Computed values

zinc-blende GaSb (F-43m), (110) surface, 11.0 Å film / LDA (remark: doubtful: it includes the strain energy of another functional's geometry) / surface energy 0.64 J/m²
tetragonal LaRu2P2 (I4/mmm, no. 139) / GGA-PBE / lattice constant a 4.048 Å / lattice constant c 10.89 Å / density 7.502 g/cm³ / mean distance to the nearest neighbour 2.522 Å / shortest distance between two atoms 2.338 Å [measured: a = 4.025, c = 10.662 Å (ThCr2Si2-type tetragonal, powder X-ray diffraction)]
orthorhombic Ge2As2O (Cmc2_1, no. 36) / GGA-PBE (remark: doubtful) / static dielectric constant 16.0
elemental antimony, (0001) film, roughly 15 Å in thickness, outermost Sb sites occupied by Bi / GGA-PBEsol / mean distance to the nearest neighbour 2.948 Å / height between the outermost atoms 12.76 Å / distance from a replaced site to the nearest atom of the rest of the film 2.973 Å
trigonal PtOSe (P3m1, no. 156) / rVV10 / lattice constant a 3.519 Å / lattice constant c 4.413 Å / density 10.18 g/cm³ / mean distance to the nearest neighbour 2.326 Å / mean distance from Se to its 3 nearest neighbours 2.436 Å
tetragonal LaNi2P2 (I4/mmm, no. 139) / r²SCAN / density of states within about 0.4 eV of the Fermi level 0.431 states/eV per atom
orthorhombic HfTaNbC3 (Imm2, no. 44), (010) face, film thickness 4.5 Å / PET-OMat-S (machine-learned potential) / surface energy 1.57 J/m²
trigonal ordered In0.5Ga0.5Sb (P3m1, no. 156) / SevenNet-0 (machine-learned potential) / volume 33.3 Å³ per atom
L12 Ni3Fe / GGA-PBEsol / lattice constant a 3.487 Å / density 9.086 g/cm³ / mean distance to the nearest neighbour 2.465 Å / shortest distance between two atoms 2.465 Å [measured: a = 3.555 Å (L1_2)]
orthorhombic ordered CuGa0.5Al0.5O2 (Pnnm, no. 58), (001) face, film thickness 5.8 Å / LAK (remark: doubtful: it includes the strain energy of another functional's geometry) / surface energy 1.17 J/m²
TiNbAl6 (C2/m), In substituting for Al (next to 8 Al, 1 Nb and 3 Ti), 1 in 18 / GGA-PBEsol / density of states within about 0.4 eV of the Fermi level 0.323 states/eV per atom
rhombohedral ordered Na0.5Li0.5NbO3 (R3, no. 146) / LDA / calculated band gap 3.01 eV
InGa2Se2S (Cm), sheet, 1 layer / PBE+D3(BJ) / mean distance to the nearest neighbour 2.443 Å / height between the outermost atoms 5.250 Å / lattice constant a 3.795 Å / lattice constant b 19.73 Å
Sn2PtS4Se2 (C2/m) / r2SCAN+D3(BJ) / hole mass (harmonic mean over directions) 0.488 m_e
trigonal GeC5 (P3m1, no. 156), (11-20) face, film thickness 6.9 Å / SCAN / work function 5.17 eV
Ga6P5As (P3m1), neutral As vacancy, 48-atom cell, from the pure elements / MACE-MPA-0 (machine-learned potential) / formation energy 2.39 eV